At the PET-MAD-S 1.6+D3(BJ) (machine-learned potential) level, AlGaO3 (R3m, #160) (0.5 GPa) shows a mean lattice thermal conductivity at 300 K of 5.277 W/(m K), a lattice thermal conductivity across the c axis at 300 K of 6.138 W/(m K), a lattice thermal conductivity along the c axis at 300 K of 3.555 W/(m K) and a mean lattice thermal conductivity at 300 K with a single isotope of each element of 5.289 W/(m K).
According to PET-MAD-S 1.6+D3(BJ) (machine-learned potential), sellaite (magnesium difluoride) (input structure in space group 58, Pnnm) has a mean lattice thermal conductivity at 300 K of 22.75 W/(m K), a lattice thermal conductivity across the c axis at 300 K of 18.78 W/(m K), a lattice thermal conductivity along the c axis at 300 K of 30.68 W/(m K) and a mean lattice thermal conductivity at 300 K with a single isotope of each element of 23.11 W/(m K). Experimentally, it has a thermal conductivity of 14.7 W/(m K) (ceramic, 300 K, hot pressed), a thermal conductivity of 21 W/(m K) (single crystal, in the basal plane) and a thermal conductivity of 30 W/(m K) (single crystal, along c).
At the PET-OMat-S (machine-learned potential) level, B4P2AsSb (Amm2, #38) (7.5 GPa) shows a mean lattice thermal conductivity at 300 K of 232.4 W/(m K) and a mean lattice thermal conductivity at 300 K with a single isotope of each element of 276.0 W/(m K).
At the PET-MAD-S 1.6 (machine-learned potential) level, Sc2InAl2N5 (R-3m) (-1.2% biaxial strain in the (0001) plane) shows a mean lattice thermal conductivity at 300 K of 13.63 W/(m K), a lattice thermal conductivity across the c axis at 300 K of 15.22 W/(m K), a lattice thermal conductivity along the c axis at 300 K of 10.45 W/(m K) and a mean lattice thermal conductivity at 300 K with a single isotope of each element of 13.64 W/(m K).
According to DFT-r2SCAN, Ga4HgP4Se (R3m, #160) (remark: doubtful) has a mean lattice thermal conductivity at 300 K of 4.480 W/(m K), a lattice thermal conductivity along the c axis at 300 K of 1.232 W/(m K) and a mean lattice thermal conductivity at 300 K with a single isotope of each element of 4.606 W/(m K).
At the DFT-r2SCAN level, ordered Na0.5K0.5F (R-3m, #166) shows a mean lattice thermal conductivity at 300 K of 3.555 W/(m K), a lattice thermal conductivity across the c axis at 300 K of 3.166 W/(m K), a lattice thermal conductivity along the c axis at 300 K of 4.332 W/(m K) and a mean lattice thermal conductivity at 300 K with a single isotope of each element of 3.562 W/(m K).
At the DFT-r2SCAN level, magnesium carbodiimide (MgCN2) (C2/m, #12) (remark: doubtful: two programs disagree under PBEsol) shows a mean lattice thermal conductivity at 300 K of 29.34 W/(m K) and a mean lattice thermal conductivity at 300 K with a single isotope of each element of 30.39 W/(m K).
At the PET-OMat-S (machine-learned potential) level, zinc fluorotitanate (ZnTiF6) (R-3, #148) shows a mean lattice thermal conductivity at 300 K of 2.122 W/(m K), a lattice thermal conductivity across the c axis at 300 K of 1.990 W/(m K), a lattice thermal conductivity along the c axis at 300 K of 2.386 W/(m K) and a mean lattice thermal conductivity at 300 K with a single isotope of each element of 2.126 W/(m K).
According to PET-MAD-S 1.6 (machine-learned potential), halite (common salt) has a mean lattice thermal conductivity at 300 K of 5.287 W/(m K) and a mean lattice thermal conductivity at 300 K with a single isotope of each element of 5.402 W/(m K). Measurements on it find a thermal conductivity of 6.5 W/(m K) (halite, 298 K).
According to PET-OMat-S (machine-learned potential), ditantalum pentoxide (Ta2O5) (Pmmn, #59) (biaxial ε∥ = -2%, (001) plane) has a mean lattice thermal conductivity at 300 K of 8.193 W/(m K) and a mean lattice thermal conductivity at 300 K with a single isotope of each element of 8.199 W/(m K). Experiment gives Ta2O5 (phase not stated) a thermal conductivity of 0.12 W/(m K) (cross-plane, 0.5-2.0 um sputtered film on silicon).
At the DFT-PBEsol level, zinc-blende SrO (F-43m) shows a mean lattice thermal conductivity at 300 K of 26.22 W/(m K) and a mean lattice thermal conductivity at 300 K with a single isotope of each element of 26.42 W/(m K). When SrO (Fm-3m) is measured, the thermal conductivity is 10 W/(m K) (300 K).
According to DFT-r2SCAN, Hg4MgSe3Te2 (R3m, #160) (remark: doubtful: two programs disagree under PBEsol; metallic, and in good metals electrons carry most of the heat; the lattice part leaves out scattering by electrons, so may be too high) has a mean lattice thermal conductivity at 300 K of 0.710 W/(m K), a lattice thermal conductivity across the c axis at 300 K of 0.854 W/(m K) and a mean lattice thermal conductivity at 300 K with a single isotope of each element of 0.714 W/(m K).
At the PET-OMat-S (machine-learned potential) level, ordered Mg0.5Hg0.5S (P-4m2, #115) (1 GPa) shows a mean lattice thermal conductivity at 300 K of 2.744 W/(m K), a lattice thermal conductivity across the c axis at 300 K of 3.356 W/(m K), a lattice thermal conductivity along the c axis at 300 K of 1.522 W/(m K) and a mean lattice thermal conductivity at 300 K with a single isotope of each element of 2.784 W/(m K).
At the PET-MAD-S 1.6+D3(BJ) (machine-learned potential) level, lutetium oxide bromide (LuOBr) (P4/nmm, #129) shows a mean lattice thermal conductivity at 300 K of 6.724 W/(m K), a lattice thermal conductivity across the c axis at 300 K of 9.687 W/(m K), a lattice thermal conductivity along the c axis at 300 K of 0.799 W/(m K) and a mean lattice thermal conductivity at 300 K with a single isotope of each element of 6.796 W/(m K).
At the DFT-r2SCAN level, MgCaTe2 (P-4m2, #115) shows a mean lattice thermal conductivity at 300 K of 4.175 W/(m K), a lattice thermal conductivity across the c axis at 300 K of 4.957 W/(m K), a lattice thermal conductivity along the c axis at 300 K of 2.611 W/(m K) and a mean lattice thermal conductivity at 300 K with a single isotope of each element of 4.268 W/(m K).
At the PET-OMat-S+D3(BJ) (machine-learned potential) level, zinc silicon nitride (ZnSiN2) (R-3m, #166) (2 GPa) shows a mean lattice thermal conductivity at 300 K of 14.13 W/(m K), a lattice thermal conductivity across the c axis at 300 K of 16.97 W/(m K), a lattice thermal conductivity along the c axis at 300 K of 8.448 W/(m K) and a mean lattice thermal conductivity at 300 K with a single isotope of each element of 14.57 W/(m K).
At the DFT-r2SCAN level, ordered Mg0.75Zn0.25O (Pmmm, #47) (biaxial ε∥ = +2.4%, (001) plane) shows a mean lattice thermal conductivity at 300 K of 13.76 W/(m K) and a mean lattice thermal conductivity at 300 K with a single isotope of each element of 14.09 W/(m K).
According to DFT-r2SCAN, cubic boron monoarsenide has a mean lattice thermal conductivity at 300 K of 1452 W/(m K) and a mean lattice thermal conductivity at 300 K with a single isotope of each element of 1717 W/(m K). Measurements on BAs (F-43m) find a thermal conductivity of 1000 W/(m K).
At the PET-MAD-S 1.6 (machine-learned potential) level, LaNaSe2 (R-3m, #166) shows a mean lattice thermal conductivity at 300 K of 2.791 W/(m K), a lattice thermal conductivity across the c axis at 300 K of 3.550 W/(m K), a lattice thermal conductivity along the c axis at 300 K of 1.272 W/(m K) and a mean lattice thermal conductivity at 300 K with a single isotope of each element of 2.826 W/(m K).
According to PET-OMat-S (machine-learned potential), ordered Ga0.75Al0.25As (P-4m2, #115) has a mean lattice thermal conductivity at 300 K of 26.26 W/(m K), a lattice thermal conductivity across the c axis at 300 K of 28.55 W/(m K), a lattice thermal conductivity along the c axis at 300 K of 21.68 W/(m K) and a mean lattice thermal conductivity at 300 K with a single isotope of each element of 26.65 W/(m K).
According to PET-OMAD-S (machine-learned potential), BeZn3Te4 (P-4m2) has a mean lattice thermal conductivity at 300 K of 14.28 W/(m K), a lattice thermal conductivity across the c axis at 300 K of 15.48 W/(m K), a lattice thermal conductivity along the c axis at 300 K of 11.87 W/(m K) and a mean lattice thermal conductivity at 300 K with a single isotope of each element of 14.88 W/(m K).
According to PET-OMAD-S (machine-learned potential), zinc-blende ZnS (F-43m, #216) has a mean lattice thermal conductivity at 300 K of 43.66 W/(m K) and a mean lattice thermal conductivity at 300 K with a single isotope of each element of 51.12 W/(m K). When it is measured, the thermal conductivity is 27 W/(m K) (m-ZnS grade).
At the PET-OMAD-S (machine-learned potential) level, ordered Ga0.625Al0.375Sb (R3m, #160) shows a mean lattice thermal conductivity at 300 K of 22.34 W/(m K), a lattice thermal conductivity across the c axis at 300 K of 24.61 W/(m K), a lattice thermal conductivity along the c axis at 300 K of 17.80 W/(m K) and a mean lattice thermal conductivity at 300 K with a single isotope of each element of 22.72 W/(m K).
At the PET-OMat-S (machine-learned potential) level, Al2SrC2 (P-3m1, #164) (biaxial ε∥ = -1%, (0001) plane) shows a mean lattice thermal conductivity at 300 K of 19.13 W/(m K), a lattice thermal conductivity across the c axis at 300 K of 23.06 W/(m K), a lattice thermal conductivity along the c axis at 300 K of 11.27 W/(m K) and a mean lattice thermal conductivity at 300 K with a single isotope of each element of 19.31 W/(m K).